| Formula | Symmetry | Case | Method | Result | measured |
|---|---|---|---|---|---|
| Y3NbO7 | Pnma | on the lattice of La3NbO7 | r²SCAN | calculated smallest direct gap 3.340 eV | - |
| Mo1 N1 Ta1 | #129 | at 1.5 GPa | PET-OMat-S (machine-learned potential) | volume 12.5 Å³/atom | Mo1 N1 Ta1 (P4/nmm) at ambient pressure: volume = 12.34 Å³/atom (diffraction) |